Simulation summary

| Compound | Symmetry | Case | Theory | Mean atomic volume [Å^3/atom] | experimental value |
|---|---|---|---|---|---|
| intermetallic ZrNi2 | Fd-3m | at 6 GPa | PET-OMat-S (machine-learned potential) | 13.5 | ZrNi2 (Fd-3m) at ambient pressure: volume = 13.78 Å³/atom (diffraction) |